{"formula": "triclinic CoSb₂O₃Br₂", "sg": "P1̄, #2", "case": "freestanding sheet, thickness of 2 layers", "xc": "rVV10", "remark": "not the ground state", "net magnetic moment [μB/atom]": 0.38}
{"formula": "cubic Ba₃CaO₄", "sg": "Pm3̄m, #221", "xc": "DFT-r2SCAN", "hole mass (harmonic mean over directions) [m_e]": 0.915, "shear modulus (Hill average) [GPa]": 42.18, "Young's modulus (Hill average) [GPa]": 108.1, "elastic constant C11 [GPa]": 145.0, "elastic constant C12 [GPa]": 50.74, "elastic constant C44 [GPa]": 39.17}
{"formula": "cubic PdHg(110) surface", "sg": "P2₁3, #198", "case": "11.0 Å thick", "xc": "HSE12", "calculated band gap [eV]": 0.00}
{"formula": "orthorhombic Au₂Al(001) surface", "sg": "Pnma, #62", "case": "4.4 Å thick", "xc": "PET-OMat-S (machine-learned potential)", "surface energy [J/m2]": 0.93}
{"formula": "monoclinic Ta₃WS₇Se", "sg": "Cm, #8", "case": "I at the S position (I_S) (site 6 of 7), 1 out of 21", "xc": "r2SCAN+rVV10", "lattice constant a [Å]": 5.739, "lattice constant b [Å]": 3.313, "lattice constant c [Å]": 25.12, "mean distance from the doped site to its 3 nearest neighbours [Å]": 2.833, "change in volume per atom [%]": 2.012}
{"formula": "HfSn₂S₂Se₄", "case": "As at the S position (As_S) in a sheet, 1 out of 6", "xc": "r2SCAN+D3(BJ)", "work function [eV]": 6.26}
{"formula": "tetragonal TiNbCN(110) surface", "sg": "I4₁md, #109", "case": "7.7 Å thick", "xc": "DFT-r2SCAN", "surface energy [J/m2]": 3.15}
{"formula": "orthorhombic LaLuTa₂N₄O₂", "sg": "Fmm2, #42", "xc": "DFT-HSE06", "remark": "doubtful: the cell and its end members may not have kept one structure", "energy of mixing from LaTaN2O and LuTaN2O in the Fmmm structure [meV/atom]": 1.665}
{"formula": "monoclinic CoTe₂", "sg": "C2/m, #12", "experiment": "CoTe2 (Pnnm): volume = 21.60 Å³/atom (diffraction)", "xc": "SevenNet-0 (machine-learned potential)", "volume [Å³/atom]": 22.4}
{"formula": "monoclinic FeCo₃Ni₂(100) surface", "sg": "C2/m, #12", "case": "10.4 Å thick", "xc": "PET-OMat-S (machine-learned potential)", "surface energy [J/m2]": 2.47}
{"formula": "CoRuP2", "sg": "P21/m", "case": "(001) surface, 11.5 Å film", "xc": "DFT-HSE06", "work function [eV]": 5.37}
{"formula": "tetragonal LiO", "sg": "P4₂/mnm, #136", "case": "Mg at the Li position (Mg_Li), 1 out of 16", "xc": "MACE-MPA-0 (machine-learned potential)", "substitution energy [eV]": -1.29}
{"formula": "tetragonal Sr₃Nb₂O₇", "sg": "I4/mmm, #139", "case": "neutral Nb vacancy defect (Vac_Nb), supercell size: 24 atoms", "xc": "DFT-r2SCAN", "density of states within about 0.4 eV of the Fermi level [states/eV per atom]": 0.387}
{"formula": "cubic La₄O", "sg": "Pm3̄m, #221", "xc": "DFT-HSE06", "density of states within about 0.4 eV of the Fermi level [states/eV per atom]": 0.927}
{"formula": "In4AlGa3S6Se2", "case": "sheet", "xc": "DFT (LDA)", "ionization energy [eV]": 6.34}
{"formula": "monoclinic Pd₆Cu₆In₂Sn", "sg": "C2/m, #12", "xc": "DFT-PBEsol", "formation energy [eV/atom]": -0.26}
{"formula": "cubic RhPtSi", "sg": "F4̄3m, #216", "case": "neutral Si vacancy defect (Vac_Si), supercell size: 48 atoms", "xc": "WC", "density of states within about 0.4 eV of the Fermi level [states/eV per atom]": 0.445}
{"formula": "Hf2Nb2VC5", "sg": "R-3m", "case": "Mo substituting for Nb, 1 in 8", "xc": "DFT-HSE06", "remark": "doubtful: the cells may differ in a second way, such as a distortion that only some of them made, so their differences needn't come from the stated change", "density of states within about 0.4 eV of the Fermi level [states/eV per atom]": 0.228}
{"formula": "tetragonal CrPt₆Ga", "sg": "P4/mmm, #123", "case": "Mn at the Ga position (Mn_Ga), 1 out of 4", "xc": "DFT-r2SCAN", "lattice constant a [Å]": 3.906, "lattice constant c [Å]": 7.804, "mean distance from the doped site to its 12 nearest neighbours [Å]": 2.767, "change in volume per atom [%]": -0.040}
{"formula": "orthorhombic Na₃PS₄", "sg": "Pmn2₁, #31", "xc": "TPSS", "remark": "doubtful: it includes the strain energy of another functional's geometry", "formation energy [eV/atom]": -0.88}
{"formula": "chalcopyrite AgGaTe₂", "case": "As at the Te position (As_Te), 25% As doping", "xc": "DFT-PBEsol", "calculated gap between filled and empty levels [eV]": 0.000}
{"formula": "orthorhombic RuCo₂Ni₃Al₆", "sg": "Pmm2, #25", "xc": "DFT-r2SCAN", "volume [Å³/atom]": 11.9}
{"formula": "hexagonal Ag₃Sn", "sg": "P6₃/mmc, #194", "case": "neutral Sn on the Ag site (Sn_Ag), supercell of 24 atoms, under tin-rich conditions", "xc": "DFT (LDA)", "remark": "doubtful: it includes the strain energy of another functional's geometry", "formation energy [eV]": 0.30}
{"formula": "BeY3CrS7", "sg": "P63", "case": "Br substituting for S (site 2 of 3), 1 in 14", "xc": "PBEsol+DMFT", "remark": "not the ground state", "largest lasting moment of a d shell in the paramagnet [μB]": 3.838, "largest instantaneous moment of a d shell [μB]": 3.958}
{"formula": "VCuAl", "case": "(001) film, about 8 Å thick, with Au for the outermost Cu", "xc": "HISS", "work function [eV]": 5.04}
{"formula": "chalcopyrite CuGaSe₂", "case": "S at the Se position (S_Se), 1 out of 16", "xc": "DFT-HSE06", "remark": "doubtful: it includes the strain energy of another functional's geometry", "substitution energy [eV]": -0.15}
{"formula": "cubic CsKSiH₆", "sg": "F4̄3m, #216", "xc": "DFT-HSE06", "calculated widest gap near the Fermi level [eV]": 3.216, "calculated gap between filled and empty levels [eV]": 3.216}
{"formula": "tetragonal Nb₄VIr₅(110) surface", "sg": "P4/mmm, #123", "case": "6.0 Å thick", "xc": "SevenNet-0 (machine-learned potential)", "surface energy [J/m2]": 1.97}
{"formula": "monoclinic BaAgSbSe₃(010) surface", "sg": "P2₁/m, #11", "case": "8.5 Å thick", "xc": "HLE17", "ionization energy [eV]": 5.63}
{"formula": "NbVNi12In2", "sg": "I4/mmm", "xc": "MACE-MPA-0 (machine-learned potential)", "formation energy [eV/atom]": -0.18}
{"formula": "monoclinic WSi₂O₆(001) surface", "sg": "C2/c, #15", "case": "4.8 Å thick", "xc": "DFT (LDA)", "remark": "doubtful: it includes the strain energy of another functional's geometry", "surface energy [J/m2]": 1.76}
{"formula": "MgCdZnTe3", "sg": "Imm2", "xc": "DFT (LDA)", "calculated smallest direct gap [eV]": 1.158}